DFT results

r2SCAN+U predicts that trigonal Ga2UO6 (space group #162) has a formation energy of -2.66 eV/atom. HSE06 hybrid DFT predicts that monoclinic Cu2ZnSiTeSe3 (space group #8) has a formation energy of -0.48 eV/atom. r2SCAN meta-GGA gives tetragonal CaNi2Ge2 (space group #139) a formation energy of -0.56 eV/atom. r2SCAN meta-GGA gives α-thorium a formation energy of 0.00 eV/atom. r2SCAN meta-GGA predicts that Fe3Si (space group Pm-3m) has a formation energy of -0.20 eV/atom. When Fe3Si (Fm-3m) is measured, the formation enthalpy is -93.8 kJ/mol (298 K). vdW-DF-cx gives rhombohedral Y3Se4 (space group #160) a formation energy of -1.84 eV/atom. r2SCAN+rVV10 predicts that monoclinic Ga2Se5 (space group #12) has a formation energy of -0.46 eV/atom. r2SCAN meta-GGA gives hexagonal Y5Sn3 (space group #193) a formation energy of -0.87 eV/atom. Experiment gives it a formation enthalpy of -582.4 kJ/mol, or -0.7545 eV/atom (calorimetry). r2SCAN meta-GGA gives orthorhombic ScTi3N4 (space group #65) a formation energy of -1.99 eV/atom. r2SCAN meta-GGA predicts that PbHg2O4 (space group C2/m) has a formation energy of -0.62 eV/atom. r2SCAN meta-GGA gives trigonal Cs2PdC2 (space group #164) a formation energy of -0.05 eV/atom. r2SCAN+rVV10 predicts that cubic Laves phase HfCr2 has a formation energy of 0.08 eV/atom. B3LYP gives tetragonal barium tungsten oxide a formation energy of -2.91 eV/atom. In the lab, BaWO4 (I41/a) shows a formation enthalpy of -1703 kJ/mol (298 K). r2SCAN meta-GGA gives LiYCu2Ge2 (space group P-3m1) a formation energy of -0.52 eV/atom. r2SCAN+rVV10 predicts that orthorhombic La2NiSi (space group #26) has a formation energy of -0.56 eV/atom. r2SCAN meta-GGA gives orthorhombic Y3Cu6Sn5 (space group #71) a formation energy of -0.43 eV/atom. r2SCAN meta-GGA predicts that rhombohedral Zr3VFe8 (space group #160) has a formation energy of -0.14 eV/atom. r2SCAN meta-GGA gives Y2B4C (space group Immm) a formation energy of -0.65 eV/atom. r2SCAN meta-GGA gives monoclinic Sc3TaN4 (space group #13) a formation energy of -1.99 eV/atom. r2SCAN meta-GGA gives PrFe4B4 (space group P42/n) a formation energy of -0.28 eV/atom. r2SCAN+U predicts that monoclinic LiGdCu6O8 (space group #10) has a formation energy of -1.35 eV/atom. r2SCAN meta-GGA predicts that monoclinic Ba(O2)3 (space group #15) has a formation energy of -0.83 eV/atom. r2SCAN meta-GGA predicts that orthorhombic YNiAg (space group #63) has a formation energy of -0.34 eV/atom. r2SCAN meta-GGA predicts that Mg3Fe8Al (space group P3m1) has a formation energy of 0.10 eV/atom.